Calculated properties

Crystal	Space group	Theory	Remark	Formation energy [eV/atom]	lab value
Sc2InS	R-3m	GGA-PBEsol	-	-1.26	-
orthorhombic Cu2GaInS2Se2	Fmm2, #42	GGA-PBEsol	-	-0.49	-
Cu3AsSe4	P-43m	HSE06 hybrid DFT	doubtful: it includes the strain energy of another functional's geometry	-0.20	Cu3AsSe4 (I-42m): formation enthalpy -150 kJ/mol (at 298 K, by electromotive force measurements)
rhombohedral Al2BGaSb4	R3m, #160	HSE06 hybrid DFT	-	0.01	-